DFT results

Calculations on Zn6CdMgO8 (space group Cm, #8) with SevenNet-l3i5 (machine-learned potential) yield a volume of 12.9 Å³ per atom.

Calculations on substitutional P on the Si site (next to 1 C) in Si4CGe3 (space group R3m, #160) (1 in 16) with DFT (LDA) yield a ΔE_sub of 0.02 eV.

Calculations on a GaRbF4(100) slab (space group I-4m2, #119) (11.1 Å film) with HSE06@PBE yield an ionization potential of 10.25 eV.

Calculations on a SnTi2N3Br(110) slab (space group P4/mmm, #123) (10.8 Å film) with DFT-PBE yield a WF of 4.27 eV.

Calculations on a SnPb2Se3(11-20) slab (space group P-3m1, #164) (4.3 Å film) with revTPSS yield a CBM depth below vacuum of 3.22 eV.

Calculations on neutral interstitial Hg in ZnHgSeTe (space group P3m1, #156) (36-atom cell) with PBEsol+D3 (remark: doubtful) yield a total spin moment per cell of 0.243 μB and a largest on-site spin moment of 0.049 μB.

With PBE+D3(BJ), we obtain for a Zn2MgO3(11-20) slab (space group P3m1, #156) (6.5 Å film) (remark: doubtful: it includes the strain energy of another functional's geometry) a surface formation energy of 1.42 J/m^2.

With DFT-PBE, we obtain for an orthorhombic PdGe(010) slab (7.2 Å film) an average nearest-neighbour interatomic distance of 2.484 Å, a separation of the film's two opposite outermost atomic planes of 5.228 Å and a shortest interatomic distance d_min of 2.464 Å.

With MACE-MPA-0 (machine-learned potential), we obtain for the (101) surface of Ta2Co (space group I4/mcm) (7.6 Å film) a surface formation energy of 2.54 J/m^2.

With DFT (LDA), we obtain for substitutional As on the P site (site 3 of 3) in Cu6Sr2P5 (space group I4/mmm, #139) (10% As) a DOS near EF (about ±0.4 eV) of 0.212 states/eV per atom.

With DFT-PBEsol, we obtain for Cd2PbSn5Se2Te6 (space group Fmmm, #69) a calculated bandgap of 0.00 eV.

Calculations on the (11-20) surface of wurtzite CdS (space group P63mc) (10.3 Å film) with DFT-r2SCAN (remark: doubtful: it includes the strain energy of another functional's geometry) yield a surface formation energy of 0.43 J/m^2.

Calculations on Sn substituting for Sb in Ga4P2AsSb (space group R3m) (1 in 4) with DFT (LDA) (remark: doubtful) yield a total spin moment per cell of 0.002 μB and a largest on-site spin moment of 0.000 μB.

Calculations on Al3InO6 (space group R3, #146) with DFT (LDA) yield a me* of 0.38 m_e.

With DFT-PBE, we obtain for AlIn3Ga4O12 (space group P-3m1) an E_f of -1.83 eV per atom.

With SCAN, we obtain for substitutional La on the Sr site in Pd2SrGe2 (space group I4/mmm, #139) (1 in 5) a DOS near EF (about ±0.4 eV) of 0.530 states/eV per atom.

With revPBE, we obtain for a CoLuTeSe(11-20) slab (space group P3m1, #156) (3.7 Å film) a WF of 3.98 eV.

Calculations on an Ag2Mg(001) slab (space group Immm, #71) (8.8 Å film) with PBE+SOC yield a DOS near EF (about ±0.2 eV) of 0.287 states/eV per atom.

With PBE+D3(BJ), we obtain for 3R-WS2 (space group R3m, #160) a static k value of 11.8.

Calculations on a neutral Cl vacancy (next to 3 W) in MoWP2Cl2 (space group P3m1, #156) (under +2.25% of biaxial strain in the (0001) plane, 24-atom cell, from the pure elements) with PET-MAD-S 1.6+D3(BJ) (machine-learned potential) yield a ΔEf of 3.08 eV.

Calculations on substitutional N on the B site (site 3 of 3) in Ta5B6 (space group Cmmm, #65) (8.33% N) with DFT (LDA) yield a DOS near EF (about ±0.4 eV) of 0.283 states/eV per atom.

Calculations on a GaCaGeH(11-20) slab (space group P3m1, #156) (6.2 Å film) with DFT-PBE yield an ionization potential of 4.08 eV.

With revPBE+D3(BJ), we obtain for an AgSe(110) slab (space group F-43m, #216) (19.0 Å film) a DOS near EF (about ±0.2 eV) of 0.939 states/eV per atom.

With RPBE, we obtain for an orthorhombic PtSi(001) slab (space group Pnma, #62) (5.9 Å film) (remark: doubtful: it includes the strain energy of another functional's geometry) a surface formation energy of 1.25 J/m^2.

Calculations on Ga2In2As3N (space group Pm, #6) with DFT-r2SCAN (remark: doubtful: it includes the strain energy of another functional's geometry) yield an E_mix (ref. InGaN2 and InGaAs2, both Pmc21) of 122.7 meV/atom.

With PBE+D3, we obtain for Rb4ClF3 (space group Pm-3m, #221) an aggregate shear-wave velocity VS of 1.744 km s⁻¹ and a Debye temperature ΘD from the average sound velocity of 191.6 K.

Calculations on Na4SeSO8 (space group F222, #22) with DFT-r2SCAN yield a unit-cell edge length a of 5.984 Å, a lattice parameter b of 9.915 Å and a unit cell dimension c of 12.42 Å.

Calculations on SnPd (space group Pnma, #62) with PET-OMat-S (machine-learned potential) yield a volume of 19.9 Å³ per atom. When it is measured, the volume is 18.74 Å³/atom (diffraction).

With HSE06@PBE, we obtain for the (110) surface of zinc-blende GaN (space group F-43m) (11.1 Å film) a calculated bandgap of 2.79 eV. In experiments on bulk GaN (zincblende, F-43m), the band gap is 3.3 eV (0 K).

Calculations on Al2Ga2Te2SeS (space group P3m1) with PBE+D3(BJ) yield a me* of 0.17 m_e.

Calculations on Ge5Si7 (space group P1, #1) with DFT-PBE yield a calculated max. energy gap near EF of 0.548 eV and a calculated energy separation between the highest filled and lowest empty states of 0.548 eV.

Calculations on an AlGa3As4(11-20) slab (space group P3m1, #156) (10.0 Å film) with DFT-PBEsol yield a CBM depth below vacuum of 3.99 eV.